Computed values

Pt2Hf2Se7Te in Pm was studied in PET-OMAD-S (machine-learned potential) (remark: doubtful: it includes the strain energy of another functional's geometry), where its E_form equals -0.8 eV/atom.
PdTiTe4 in P-3m1 (in the PtPdTe4 lattice) was studied in rSCAN, where its spin polarisation of the electronic states near the Fermi level equals 65.60 % and its maximum spin magnetic moment on a single atom equals 0.441 μ_B.
Within DFT (PBEsol), Mg2SnSiAs4 in I-4 is found to have an E_form of -0.3 eV/atom.
Within PET-OMAD-S (machine-learned potential), Au3Cu in Pm-3m (-4.5% uniaxial strain along [111]) is found to have a softest optical mode frequency at q = 0 (negative if unstable) of 76.66 cm^-1.
BaTaNbO6 in Cm (+1.5% uniaxial strain along [001], other dimensions held) was studied in DFT (PBEsol), where its softest optical mode frequency at q = 0 (negative if unstable) equals 82.03 cm^-1, its average high-frequency dielectric constant equals 4.056 and its n_∞ (orientational average) equals 2.014.
AlKSe2 in C2 was studied in DFT (PBEsol), where its static ε_r equals 8.
Within LAK, Mn2N in P63/mmc (external pressure of 6 GPa) is found to have a mean atomic volume of 9 A^3/atom.
Within DFT-LDA, CoPt3 in Pm-3m is found to have a net spin moment of 0.7 Bohr magnetons per atom. Experiment gives it a saturation moment per atom of 0.7 μB.
Within DFT (PBEsol), Al5GaAs5Sb in P3m1 is found to have an E_form of -0.3 eV/atom.
Within PET-OMAD-S (machine-learned potential), Si7C in P-4m2 ((110) biaxial strain, ε = -1.6%) is found to have an orientation-averaged phonon thermal conductivity at 300 K of 35.08 W/(m K), a basal-plane (⊥ c) lattice thermal conductivity at T = 300 K of 39.37 W/(m K), a lattice contribution to the c-axis thermal conductivity at 300 K of 26.48 W/(m K) and a lattice thermal conductivity (κ_xx + κ_yy + κ_zz)/3 at 300 K with one isotope per element of 36.02 W/(m K).
Within optB88-vdW, YLuH4 in P4/mmm (1 + 1 superlattice) is found to have a calculated VBM–CBM gap of 0.0 eV.
Within DFT (PBEsol), NiRu in Pmmn is found to have a total EPC strength λ of 0.322 and an electron MFP at 300 K of 6.413 nm.
Ba2Au4AlGaGe2 in C222 was studied in DFT (PBEsol), where its mean atomic volume equals 22 A^3/atom.
Ta2V3Re in R-3m was studied in DFT (PBEsol), where its density of electronic states g(E) within roughly 0.2 eV on either side of the Fermi level equals 0.447 states/eV per atom, its VRH shear modulus G equals 103.5 GPa, its Young's modulus E in the Hill approximation equals 272.1 GPa, its elastic constant C11 equals 365.2 GPa, its elastic constant C12 equals 169.8 GPa and its elastic constant C13 equals 184.7 GPa.
MoHfS2Te2 in P3m1 was studied in DFT-LDA, where its E_form equals -0.8 eV/atom.
post-perovskite MgGeO3 was studied in r²SCAN+D3(BJ), where its mean atomic volume equals 9 A^3/atom. As measured, MgGeO3 (C2/c) has a volume of 10.88 Å³/atom (293 K, diffraction).
Sn3RhLa in I4mm was studied in DFT (PBEsol), where its mean atomic volume equals 24 A^3/atom.
Sr2GaO4 in I4/mmm was studied in HSE06 hybrid DFT (remark: doubtful: the average over energy may be far from the value at the Fermi level itself, and can even change the other way), where its density of electronic states g(E) within roughly 0.2 eV on either side of the Fermi level equals 0.704 states/eV per atom.
Within DFT-LDA, InScS2 in R-3m is found to have an E_form of -1.4 eV/atom.
K2BaSrSb2 in P-4m2 was studied in r2SCAN meta-GGA, where its mean atomic volume equals 45 A^3/atom.
Within DFT (PBEsol), Rb2Na2MgZn3As4 in Fmm2 (at 1.5 GPa) (remark: without LO-TO splitting) is found to have a top zone-centre optical mode of 306 cm^-1.
Within r²SCAN+D3(BJ), Bi4Sb2S3 in P-3m1 (remark: without LO-TO splitting) is found to have a top zone-centre optical mode of 224 cm^-1.
Within r2SCAN meta-GGA, MoLuO4Br in P-1 (+0.8% uniaxial deformation along [001]) is found to have a softest optical mode frequency at q = 0 (negative if unstable) of 51.46 cm^-1.
Within DFT-LDA, Fe2Na2OS2 in I4/mmm is found to have a density of electronic states g(E) within roughly 0.2 eV on either side of the Fermi level of 0.805 states/eV per atom, a spin polarisation of the electronic states near the Fermi level of -44.80 % and a maximum spin magnetic moment on a single atom of 3.096 μ_B.